DFT results

r2SCAN meta-GGA predicts that ordered Ge0.5Si0.5O2 (space group P2) has a static dielectric constant of 5.2. r2SCAN meta-GGA predicts that hexagonal lanthanum oxide (space group P-3m1) has a static dielectric constant of 26.1. Measurements on it find a static permittivity of 30 (approximate value). DFT (PBEsol) predicts that Be3ZnSe4 (space group R3m) has a static dielectric constant of 8.4. DFT (PBEsol) gives InScO3 (space group C2/m) a static dielectric constant of 18.5. DFT (PBEsol) gives ordered In0.25Al0.75N (space group P3m1) (at a pressure of 10 GPa) a static dielectric constant of 9.2. DFT (PBEsol) predicts that Ba2TiSnO6 (space group Fm-3m) (under biaxial strain of +1.6% in the (001) plane) has a static dielectric constant of 39.1. DFT-LDA gives cubic aluminum antimonide a static dielectric constant of 13.1. When it is measured, the static permittivity is 12.04. r2SCAN meta-GGA predicts that w-BN (space group P63mc) (+2% uniaxial strain along [0001]) has a static dielectric constant of 7.0. Experiment gives unstrained BN (phase not stated) a static permittivity of 7.1. DFT (PBE) predicts that cristobalite-type boron phosphate (space group I-4) (uniaxial strain ε = -0.5% along [110]) has a static dielectric constant of 4.9. r2SCAN meta-GGA predicts that ordered Sc0.5Al0.5N (space group P3m1) has a static dielectric constant of 11.1. r2SCAN+D3(BJ)-ATM gives tungsten disulfide (space group P63/mmc) (under biaxial strain of +3% in the (0001) plane) a static dielectric constant of 11.2. DFT (PBEsol) predicts that ScTlS2 (space group P63/mmc) (-2% biaxial strain in the (10-10) plane) (remark: doubtful) has a static dielectric constant of 25.1. DFT (PBE) predicts that aluminum nitride (space group F-43m) (under biaxial strain of +0.8% in the (001) plane) has a static dielectric constant of 8.8. In the lab, AlN (F-43m) shows a static permittivity of 8.07 (film, from the ellipsometric dielectric function). DFT (PBEsol) gives alpha-cristobalite silica (space group P41212) (under biaxial strain of +1.5% in the (001) plane) a static dielectric constant of 4.0. In the lab, unstrained SiO2 (cristobalite, P41212) shows a static permittivity of 3.81 (ceramic, microwave frequency). DFT (PBEsol) predicts that GaAl2As3 (space group P3m1) (uniaxial strain ε = -1.6% along [1-100]) (remark: doubtful) has a static dielectric constant of 12.8. DFT (PBEsol) predicts that lanthanum scandate (space group P3m1) (at a pressure of 6 GPa) has a static dielectric constant of 21.1. Measurements on LaScO3 (Pnma) at ambient pressure find a static permittivity of 30 (298 K). DFT (PBE) gives YScInN3 (space group P3m1) (on the lattice of YScGaN3) a static dielectric constant of 34.7. DFT (PBE) predicts that HfSn3O8 (space group Cmmm) (under biaxial strain of -1.5% in the (001) plane) has a static dielectric constant of 15.0. PBE+D3(BJ) gives SnPtS4 (space group P3m1) (+0.8% biaxial strain in the (0001) plane) a static dielectric constant of 15.5. DFT (PBEsol) predicts that ZnScAlO4 (space group Imma) has a static dielectric constant of 13.0. DFT (PBE) gives defect chalcopyrite cadmium gallium selenide a static dielectric constant of 11.1. As measured, it has a static permittivity of 9.7 (in the basal plane). DFT (PBEsol) gives GaAlP2 (space group P3m1) (-3% uniaxial strain along [11-20], other dimensions held) a static dielectric constant of 11.4. DFT (PBE) gives CaPbTi2O6 (space group P4mm) a static dielectric constant of 31.3. Measurements on Ca0.50Pb0.50TiO3 (alloy) find a static permittivity of 525 (298 K, approximate, ~80 nm thick polycrystalline film). DFT (PBE) predicts that rutile magnesium fluoride (under biaxial strain of -1.5% in the (001) plane) has a static dielectric constant of 5.4. Measurements on unstrained MgF2 (P42/mnm) find a static permittivity of 5.5.